ZnCNi$_{3}$ (#221) was studied in r²SCAN, where its atomic volume equals 10.4 Å³ per atom.

Within non-SCC DFTB (tight binding), alpha-quartz silicon dioxide (#154) (-1% uniaxial strain along [0001]) is found to have an atomic volume of 12.2 Å³ per atom. In experiments on unstrained SiO2 (P3221), the volume is 12.56 Å³/atom (diffraction).